Computed values

Calculations on Sc2HfO5 (P-1) (non-spin-polarized) with r2SCAN yield a volume of 12.0 Å³ per atom. With r²SCAN+rVV10, we obtain for NbNiAs2 (Pnma) (non-spin-polarized) a volume of 16.1 Å³ per atom. When NbNiAs2 (Pnma) is measured, the volume is 15.42 Å³/atom (diffraction). With r²SCAN+rVV10, we obtain for Cu5GaO3S (P2_1/c) a volume of 12.3 Å³ per atom. With SCAN, we obtain for RuTcO4 (P-421m) a volume of 10.7 Å³ per atom. With r²SCAN+U, we obtain for Sc2GaTiO5 (C2/m) a volume of 13.3 Å³ per atom. With r2SCAN, we obtain for Hf3N4 (Cmcm) a volume of 11.9 Å³ per atom. When Hf3N4 (I-43d) is measured, the volume is 10.75 Å³/atom (diffraction). With HSE06, we obtain for Na21CaZr12O35(NO2) (Pm) a volume of 12.8 Å³ per atom. Calculations on PtWCl6 (P2/m) with r²SCAN+rVV10 yield a volume of 23.2 Å³ per atom. Calculations on V6C5 (P-1) (no spin) with r2SCAN yield a volume of 9.6 Å³ per atom. When V6C5 (P3112) is measured, the volume is 9.79 Å³/atom (diffraction). Calculations on LuSc3O6 (Ia-3) with r2SCAN yield a volume of 12.4 Å³ per atom. With r2SCAN, we obtain for NaLa2Sb3O11 (Pn-3) a volume of 12.9 Å³ per atom. With r²SCAN+U, we obtain for NaCuNi3O8 (P6_3/mmc) a volume of 11.9 Å³ per atom. Calculations on Y2HfSi (Pnma) with r2SCAN yield a volume of 25.5 Å³ per atom. With r2SCAN, we obtain for Mn3ZnN antiperovskite a volume of 12.2 Å³ per atom. Experiment gives it a volume of 11.88 Å³/atom (diffraction). Calculations on HfMn3Co3Ni (R-3m) with OFR2 yield a volume of 12.6 Å³ per atom. With r2SCAN, we obtain for rock-salt AgBr a volume of 24.2 Å³ per atom. Measurements on it find a volume of 24.07 Å³/atom (diffraction).